Simulation summary

| Crystal | Symmetry | System | Method | Remark | Result | measured |
|---|---|---|---|---|---|---|
| Zn5Se4Te | Cm, #8 | gallium atom occupying a zinc lattice site (next to 3 Se and 1 Te), 1/15 substitution | DFT-LDA | - | calculated largest eigenvalue gap in the neighborhood of the Fermi level 0.526 eV; calculated ε(lowest unoccupied) − ε(highest occupied) 0.000 eV | - |
| BNbO4 | F-43m, #216 | - | HSE06 hybrid DFT | - | calculated largest eigenvalue gap in the neighborhood of the Fermi level 6.066 eV; calculated ε(lowest unoccupied) − ε(highest occupied) 6.066 eV | - |
| Cd6HgSe3Te4 | Imm2, #44 | sulfur atom occupying a tellurium lattice site (site 1 of 4), 1/8 substitution | PBE0 | - | calculated largest eigenvalue gap in the neighborhood of the Fermi level 1.606 eV; calculated ε(lowest unoccupied) − ε(highest occupied) 1.606 eV | - |
| Y7RuO12 | P1 | close pair | r2SCANh | - | calculated largest eigenvalue gap in the neighborhood of the Fermi level 1.912 eV; calculated ε(lowest unoccupied) − ε(highest occupied) 1.912 eV; total magnetization of the cell 2 μ_B; largest local magnetic moment (spin contribution) 0.734 μ_B | - |
| CuSiO3 | Pmma, #51 | gold atom occupying a copper lattice site, 1/6 substitution | rVV10 | not the ground state | calculated largest eigenvalue gap in the neighborhood of the Fermi level 0.999 eV; calculated ε(lowest unoccupied) − ε(highest occupied) 0.000 eV | undoped CuSiO3 (dehydrated dioptase, R-3): band gap = 3.52 eV (powder, 300 K, UV-VIS reflectance) |
| K2Sb2SeTe3 | P1, #1 | neutral selenium antisite on the antimony site (site 1 of 2), 32 atoms/cell | HSE06 hybrid DFT | - | calculated largest eigenvalue gap in the neighborhood of the Fermi level 0.731 eV; calculated ε(lowest unoccupied) − ε(highest occupied) 0.638 eV; total magnetization of the cell 1 μ_B; largest local magnetic moment (spin contribution) 0.265 μ_B | - |
| Cd5ZnSeTe5 | Cm, #8 | neutral selenium interstitial, 36 atoms/cell | HSE06 hybrid DFT | - | calculated largest eigenvalue gap in the neighborhood of the Fermi level 1.623 eV; calculated ε(lowest unoccupied) − ε(highest occupied) 1.623 eV | - |
| NaLiH2S2 | C2, #5 | - | HSE06 hybrid DFT | - | calculated largest eigenvalue gap in the neighborhood of the Fermi level 4.487 eV; calculated ε(lowest unoccupied) − ε(highest occupied) 4.487 eV | - |
| CsSrBi | P4/nmm, #129 | indium atom occupying a strontium lattice site, 1/8 substitution | SOGGA11 | doubtful | calculated largest eigenvalue gap in the neighborhood of the Fermi level 0.575 eV | - |
| Hf2S3Se | Pm, #6 | neutral hafnium interstitial, 24 atoms/cell | HSE06+D3(BJ) | - | calculated largest eigenvalue gap in the neighborhood of the Fermi level 1.002 eV; calculated ε(lowest unoccupied) − ε(highest occupied) 0.000 eV | - |
| Mg2Cd5S5Se2 | Cm, #8 | - | PBEsol+D3(BJ) | - | calculated largest eigenvalue gap in the neighborhood of the Fermi level 1.121 eV; calculated ε(lowest unoccupied) − ε(highest occupied) 1.121 eV | - |
| W2Mo3S2Se8 | - | atomically thin sheet | HSE06 hybrid DFT | - | calculated largest eigenvalue gap in the neighborhood of the Fermi level 2.081 eV; calculated ε(lowest unoccupied) − ε(highest occupied) 2.081 eV | - |
| BeCdGe2As4 | I-4 | Si substituting for Ge (site 1 of 2), 1 in 10 | r2SCAN meta-GGA | - | calculated largest eigenvalue gap in the neighborhood of the Fermi level 0.746 eV; calculated ε(lowest unoccupied) − ε(highest occupied) 0.746 eV | - |
| In5GaAs4Sb2 | Pmm2, #25 | aluminum atom occupying an indium lattice site (site 1 of 5), 1/10 substitution | r2SCAN0+SOC | - | calculated largest eigenvalue gap in the neighborhood of the Fermi level 0.977 eV; calculated ε(lowest unoccupied) − ε(highest occupied) 0.977 eV | - |
| theta-Al2O3 | C2/m | Re substituting for Al (4-fold site), 12.5% Re | GW (G₀W₀@r2SCAN) | - | calculated largest eigenvalue gap in the neighborhood of the Fermi level 3.237 eV; calculated ε(lowest unoccupied) − ε(highest occupied) 3.237 eV | undoped Al2O3 (θ, C2/m): band gap = 7.4 eV |
| TlHfS2F | P21/m | - | r2SCAN meta-GGA | - | calculated largest eigenvalue gap in the neighborhood of the Fermi level 1.715 eV; calculated ε(lowest unoccupied) − ε(highest occupied) 1.715 eV | - |